Ca<sub>2</sub>ScGaS<sub>5</sub> [Cmc2<sub>1</sub>, No. 36] by DFT-r2SCAN => electronic band gap at the r2SCAN level without SOC 2.12 eV
Li<sub>8</sub>ThSe<sub>6</sub> [R-3, No. 148] by DFT-r2SCAN => electronic band gap at the r2SCAN level without SOC 3.51 eV
SrPd<sub>3</sub>Hf<sub>4</sub>O<sub>12</sub> [Im-3, No. 204] by DFT-r2SCAN => electronic band gap at the r2SCAN level without SOC 1.49 eV
Sr3Al2O6 [I4/mmm] by DFT-r2SCAN => electronic band gap at the r2SCAN level without SOC 2.64 eV; vs experiment: Sr3Al2O6 (Pa-3): band gap 6.3 eV
rubidium hexafluoroniobate(V) (RbNbF<sub>6</sub>) [R-3, No. 148] by DFT-r2SCAN => electronic band gap at the r2SCAN level without SOC 6.15 eV
Ag<sub>3</sub>NbI<sub>2</sub>F<sub>6</sub> [C2/m, No. 12] by DFT-r2SCAN => electronic band gap at the r2SCAN level without SOC 2.50 eV
BiRuS [P2<sub>1</sub>/c, No. 14] by DFT-r2SCAN => electronic band gap at the r2SCAN level without SOC 0.48 eV
double perovskite Sr<sub>2</sub>InTaO<sub>6</sub> by DFT-r2SCAN => electronic band gap at the r2SCAN level without SOC 4.80 eV; vs experiment: band gap 3.84 eV (powder, diffuse reflectance)
CeTh<sub>2</sub>O<sub>6</sub> [P-3m1, No. 164] by DFT-r2SCAN => electronic band gap at the r2SCAN level without SOC 2.21 eV
C9H17B10NO [P-1] by DFT-r2SCAN => electronic band gap at the r2SCAN level without SOC 3.86 eV
Li<sub>4</sub>AlSbO<sub>6</sub> [C2, No. 5] by DFT-r2SCAN => electronic band gap at the r2SCAN level without SOC 4.93 eV
delta-GeS2 [I41/acd] by DFT-r2SCAN => electronic band gap at the r2SCAN level without SOC 2.57 eV; vs experiment: GeS2 (amorphous): optical gap 3.15 eV
Sr<sub>3</sub>Ga<sub>10</sub>TiO<sub>20</sub> [C2/m, No. 12] by DFT-r2SCAN => electronic band gap at the r2SCAN level without SOC 3.41 eV
calcium tellurite (CaTeO<sub>3</sub>) [P2<sub>1</sub>/c, No. 14] by DFT-r2SCAN => electronic band gap at the r2SCAN level without SOC 3.60 eV
InNbF<sub>6</sub> [R-3m, No. 166] by DFT-r2SCAN => electronic band gap at the r2SCAN level without SOC 3.97 eV
C6H13NO2 [P1] by DFT-r2SCAN => electronic band gap at the r2SCAN level without SOC 5.50 eV
LaMgInSe<sub>3</sub> [Cmcm, No. 63] by DFT-r2SCAN => electronic band gap at the r2SCAN level without SOC 1.96 eV
LuWO<sub>4</sub>Cl [C2/m, No. 12] by DFT-r2SCAN => electronic band gap at the r2SCAN level without SOC 3.62 eV
Hf<sub>2</sub>NiPdSn<sub>2</sub> [Pm, No. 6] by DFT-r2SCAN => electronic band gap at the r2SCAN level without SOC 0.27 eV
RbLaTeBr<sub>2</sub> [Cmcm, No. 63] by DFT-r2SCAN => electronic band gap at the r2SCAN level without SOC 1.50 eV
FeSi4As4 [P1] by DFT-r2SCAN => electronic band gap at the r2SCAN level without SOC 1.19 eV
RbCaScF<sub>6</sub> [Imma, No. 74] by DFT-r2SCAN => electronic band gap at the r2SCAN level without SOC 6.85 eV
SrCa<sub>2</sub>WN<sub>4</sub> [Pmn2<sub>1</sub>, No. 31] by DFT-r2SCAN => electronic band gap at the r2SCAN level without SOC 3.09 eV
Ag<sub>2</sub>CuPO<sub>4</sub> [P1, No. 1] by DFT-r2SCAN => electronic band gap at the r2SCAN level without SOC 0.68 eV